{"formula": "cubic perovskite lead hafnate", "experimental value": "PbHfO3 (perovskite, Pbam): band gap 3.4 eV (optical measurement)", "xc": "r²SCAN50", "calculated smallest direct gap [eV]": 6.222}
{"formula": "AlTa4W5", "sg": "P4/mmm", "case": "(100) biaxial strain, ε = +1.2%", "xc": "EAM (force field)", "energy relative to the unstrained cell [meV/atom]": 4.605, "mean in-plane stress, positive in tension [GPa]": 3.583}
{"formula": "AuCuMg3Y2", "sg": "C2", "case": "ordered, space group C2", "xc": "DFT (PBEsol)", "density of states within about 0.4 eV of the Fermi level [states/eV per atom]": 0.627, "energy relative to the Amm2 order [meV/atom]": 4.482}
{"formula": "Au3In2", "sg": "P-3m1", "experimental value": "a = 4.537, c = 5.659 Å (X-ray diffraction)", "xc": "DFT (r2SCAN)", "lattice constant a [Å]": 4.625, "lattice constant c [Å]": 5.742, "density [g/cm³]": 12.81, "mean distance to the nearest neighbour [Å]": 2.796}
{"formula": "CrSe3Si", "sg": "R-3", "xc": "r²SCAN+rVV10", "remark": "doubtful", "hole mass (harmonic mean over directions) [m_e]": 3.055}
{"formula": "AsCoRh2", "sg": "I4/mmm", "xc": "DFT (r2SCAN)", "remark": "doubtful: the cell is unstable against strain in DFT", "elastic constant C11 [GPa]": 20.31, "elastic constant C12 [GPa]": 415.2, "elastic constant C13 [GPa]": 172.1, "elastic constant C33 [GPa]": 302.7, "elastic constant C44 [GPa]": 75.73}
{"formula": "YbBO3", "sg": "R-3c", "experimental value": "YbBO3 (P63/mcm): volume 10.53 Å³/atom (diffraction)", "xc": "DFT (PBEsol)", "volume [Å³/atom]": 11.1}
{"formula": "SnGe3Se2Te2", "sg": "R3m", "case": "-2.25% uniaxial strain along [1-100], other dimensions held", "xc": "r²SCAN+rVV10", "energy relative to the unstrained cell [meV/atom]": 4.402, "uniaxial stress, positive in tension [GPa]": -2.336}